First-principles data

We ran N12 on tetragonal TaMo3Ru10Co2 (I4/mmm, no. 139) and found that its mean atomic volume is 14 Å³ per atom.
When monoclinic Hg3Zn3S2Se4 (Cm, no. 8) is calculated with DFT (r2SCAN), the mean atomic volume is 25 Å³ per atom.
When AuCu3-type YPt3 is calculated with DFT (r2SCAN), the mean atomic volume is 17 Å³ per atom. Measurements on it find a volume of 16.84 Å³/atom (diffraction).
When tetragonal Ac2HfN2S2 (I4/mmm, no. 139) is calculated with SevenNet-0 (machine-learned potential), the mean atomic volume is 20 Å³ per atom.